First-principles data

Q: What does r²SCAN+rVV10 give for tetragonal Fe$_2$GeSi [P4/mmm]?
A: The volume is 11 Å³ per atom.

Q: What does r²SCAN give for orthorhombic Y$_4$ZnSi$_3$ [Pmm2]?
A: The density is 4.70 g/cm³, the energy above competing phases is 5 meV/atom, the cohesive energy is 4.78 eV/atom and the states at Fermi level is 0.48 per eV per atom.

Task: estimate the r²SCAN result for the (21$\bar{3}$4) rhombohedral Sc$_3$AlO$_6$ surface [R$\bar{3}$].
Answer: surface energy 1.5 J/m²

Q: What does r²SCAN give for CuV2Te4 [Pm]?
A: The shear modulus is 23 GPa and the Young's modulus is 61 GPa.

Q: What does HSE06+D3 give for cubic Sc$_3$Ga$_5$O$_{12}$ [Ia$\bar{3}$d]?
A: The computed band gap is 5.6 eV.

Task: estimate the HSE result for cubic Si(CN$_2$)$_2$ [Pn$\bar{3}$m].
Answer: computed least direct gap 5.56 eV

Task: estimate the r²SCAN result for pyrochlore Cd$_2$Ru$_2$O$_7$.
Answer: largest atomic moment 1.34 μB, magnetisation 0.00 T and lead of parallel spins over the best other order -129 meV per magnetic atom

Task: estimate the r²SCAN+U result for monoclinic Li$_4$Sn$_5$O$_{12}$ [C2/c].
Answer: share of the heat-carrying phonons' scattering that is by four-phonon collisions in r2SCAN+U at 300 K 5.9 %

Q: What does r²SCAN give for LiLa2NbO6 [P21/c]?
A: The lattice thermal conductivity in its best direction at 300 K by the Boltzmann equation in r2SCAN is 2.27 W/(m K).

Task: estimate the r²SCAN, from the optical spectrum result for cubic Zr$_4$Co$_7$Ge$_6$ [Im$\bar{3}$m].
Answer: plasma energy of the free electrons 1.33 eV

Task: estimate the r²SCAN, averaged at 300 K, over all directions result for Mg(OH)F [Pnma].
Answer: mean hole mass 2.17 mₑ

Q: What does r²SCAN give for Pd8InBi2 [Immm]?
A: The volume is 18 Å³ per atom.

Task: estimate the r²SCAN result for the (010) orthorhombic CdIn$_2$GeN$_4$ surface [Pmn2$_1$].
Answer: surface energy 1.4 J/m²

Q: What does r²SCAN give for orthorhombic BaCu$_2$Ge [Pmmn]?
A: The phonon-limited resistivity at 300 K along the best direction is 19.61 μΩ cm.

Q: What does Boltzmann equation in the hybrid HSE06 give for Cu2CdSiSe3S [Pmn21] (temperature: 300)?
A: The mean lattice thermal conductivity at 300 K by the Boltzmann equation in HSE06 is 2.96 W/(m K), the lattice thermal conductivity in HSE06 at 300 K in the worst direction is 2.47 W/(m K), the ratio of the best direction's lattice thermal conductivity to the worst's at 300 K by the Boltzmann equation in HSE06 is 1.31, the mean width of the phonons, as a share of their frequency, at 300 K by the Boltzmann equation in HSE06 is 3.46 % and the share of the lattice thermal conductivity that is tunnelling between modes at 300 K by the Boltzmann equation in HSE06 is 3.75 %.

When SnSe2 (P-3m1) is measured, the formation enthalpy is -120 kJ/mol, or -0.43 eV/atom (298 K, thermochemical tables).
Q: What does r²SCAN give for cubic SnSe$_2$ [Pa$\bar{3}$]?
A: The energy of formation is -0.2 eV per atom.

Task: estimate the r²SCAN result for the (0001) surface of LiTl3Mo2O8 [P63mc].
Answer: surface energy 0.3 J/m²

Q: What does HSE give for Hg4CdSe5 [I-4m2] (remark: without spin-orbit coupling)?
A: The computed band gap is 0.1 eV.

Q: What does r²SCAN, at 300 K with vibrations give for TiW2Si6 [C222]?
A: The volume at 300 K with vibrations by r2SCAN is 13.63 Å³ per atom.

Q: What does r²SCAN+U give for hexagonal Hg$_2$W$_3$O$_8$ [P6$_3$mc]?
A: The share of the heat-carrying phonons' scattering that is by four-phonon collisions at 300 K by the Boltzmann equation in r2SCAN+U is 11.8 %.

Task: estimate the optB86b-vdW result for tetragonal Ca$_3$SnSe$_4$ [P4/mmm].
Answer: net moment 0.0 μB per atom

Q: What does r²SCAN+rVV10 give for the (124) surface of Ga4SbP3 [Amm2]?
A: The surface energy is 0.8 J/m².

Task: estimate the r²SCAN+rVV10 result for the (100) surface of CeHf7O16 [P1].
Answer: surface energy 1.5 J/m²

Task: estimate the r²SCAN+rVV10 result for the (110) orthorhombic K$_2$CuAs surface [Cmcm].
Answer: surface energy 0.5 J/m²